With r2SCAN+rVV10, we obtain for Mo₄S₃Te₅ [Cm, No. 8] (+4.5% shear, axes [001] and [010]) a calculated minimum vertical band gap of 1.084 eV. With SOGGA, we obtain for AlCdZr₂ [P4/mmm, No. 123] (remark: without LO-TO splitting) a maximum zone-center phonon frequency (no LO-TO splitting) of 318 1/cm. Calculations on Co₃FePd [Imm2, No. 44] with DFT-HSE06 yield a mean density of states in a window of roughly ±0.2 eV centred on E_F of 0.340 states/eV per atom, a degree of spin polarisation around E_F of -42.97 % and a largest single-site spin moment (m_max) of 3.233 μ_B. Calculations on O₆PbSb₂ [P3̄1m, No. 162] (under 7.5 GPa pressure) with DFT-PBEsol yield a V/N of 13.6 Å^3/atom. Measurements on O6PbSb2 (P-31m) at ambient pressure find a volume of 14.54 Å³/atom (diffraction).